CeIr2Si (I41/amd): calculated and measured properties

Volume. Calculations give 18.49 Å³/atom with DFT (PBE) and 18.37 Å³/atom with DFT (r2SCAN). Experiment gives 18.33 Å³/atom (293 K, diffraction).